DFT results

Task: estimate the M06-SX result for monoclinic AlInCl6 [C2].
Answer: computed E_gap 5.72 eV

Q: What does r²SCAN give for orthorhombic Bi3Ba2 [Immm] (biaxial ε_∥ = +2%, (001) plane)?
A: The electronic DOS in a window of about ±0.2 eV centered on the Fermi energy is 0.470 states/eV per atom, the strain energy is 7.802 meV atom⁻¹ and the average of the two in-plane principal stresses (tension taken as positive) is 1.513 GPa.

Q: What does vdW-DF3-opt1 give for brookite TiO2?
A: The computed E_gap is 2.35 eV.
In the lab, TiO2 (Pbca) shows a band gap of 3.2 eV (brookite, approximate).

Task: estimate the r²SCAN result for tetragonal AlRhNi2 [P4/mmm].
Answer: lowest ω_opt(Γ) (< 0 if imaginary) 172.7 cm-1

Q: What does PBEsol give for Hf3Mg2 [R-3m]?
A: The electronic DOS in a window of about ±0.2 eV centered on the Fermi energy is 1.258 states/eV per atom, the isotropic shear modulus μ (Hill approximation) is 28.23 GPa, the E_Hill is 76.18 GPa, the elastic tensor component C11 is 139.5 GPa, the elastic tensor component C12 is 67.40 GPa and the elastic tensor component C13 is 43.39 GPa.

Q: What does r²SCAN give for trigonal Nb3Rb2KO9 [P3m1] (remark: doubtful)?
A: The directionally averaged hole effective mass (harmonic mean) is 1.732 m_e.

Q: What does vdW-DF3-opt1 give for rhombohedral AlKSbH [R3m]?
A: The electron effective mass is 0.37 m_e.

Task: estimate the MACE-MPA-0 (machine-learned potential) result for K3SbTe3 [R3m].
Answer: isotropic shear modulus μ (Hill approximation) 3.92 GPa, E_Hill 10.45 GPa, elastic tensor component C11 13.47 GPa, elastic tensor component C12 4.63 GPa, elastic tensor component C13 10.19 GPa and elastic tensor component C33 31.61 GPa

Q: What does B3PW91 give for InGaN2 [P-4m2] (at 15 GPa)?
A: The computed lowest direct bandgap is 2.084 eV.
In the lab, In0.5Ga0.5N (alloy, wurtzite, P63mc) shows a band gap of 1.75 eV (film, 295 K, optical absorption).

Q: What does r²SCAN give for orthorhombic Nb2TaSb3 [Imm2]?
A: The cell volume per atom is 21.2 Å3/atom.

Task: estimate the PBEsol result for orthorhombic ThMg2S4 [Cmmm].
Answer: compression modulus 48 GPa

Task: estimate the HISS result for MgGeP2 [I-42d] (+2.4% uniaxial strain along [001]).
Answer: computed lowest direct bandgap 2.565 eV
Measurements on unstrained MgGeP2 (sphalerite, F-43m) find a band gap of 2.0 eV.

Task: estimate the PBEsol result for tetragonal HgMgGe2P4 [I-4].
Answer: electron effective mass 0.10 m_e

Task: estimate the PBEsol result for tetragonal Au3W2Nb [P4/mmm].
Answer: cell volume per atom 16.3 Å3/atom

Task: estimate the PBEsol result for tetragonal MgBaAsBr [P4/nmm] (biaxial ε_∥ = -1%, (110) plane).
Answer: lowest ω_opt(Γ) (< 0 if imaginary) 48.36 cm-1

Task: estimate the r²SCAN result for CdCu4S4Se [R3m].
Answer: cell volume per atom 19.1 Å3/atom

Q: What does rSCAN give for rhombohedral La2SbTe [R3m]?
A: The electronic DOS in a window of about ±0.2 eV centered on the Fermi energy is 0.718 states/eV per atom and the Fermi-surface average of v_F is 3.041 10⁵ m/s.

Task: estimate the SCAN+rVV10 result for NbS2 [P63/mmc].
Answer: cell volume per atom 19.3 Å3/atom

Task: estimate the r²SCAN result for cubic AlNb [P213].
Answer: electronic DOS in a window of about ±0.2 eV centered on the Fermi energy 0.777 states/eV per atom

Task: estimate the MACE-MPA-0 (machine-learned potential) result for tetragonal Zn2In4Ca [I4/mmm] (remark: without LO-TO splitting).
Answer: highest Γ-point phonon frequency 184 cm-1

Task: estimate the r2SCAN-L result for cubic Cu4AgTi [F-43m].
Answer: electronic DOS in a window of about ±0.2 eV centered on the Fermi energy 0.689 states/eV per atom

Q: What does r²SCAN give for hexagonal HfSiC2 [P63mc]?
A: The ΔE_f is -0.21 eV atom⁻¹.

Task: estimate the PBEsol result for tetragonal GaNi2Mn [P4/mmm] (keeping the MnIr2Ga lattice).
Answer: lowest ω_opt(Γ) (< 0 if imaginary) 73.34 cm-1

Task: estimate the PBEsol result for Li4Sr3SnSiN6 [Cm].
Answer: Debye temperature from elastic constants 455.7 K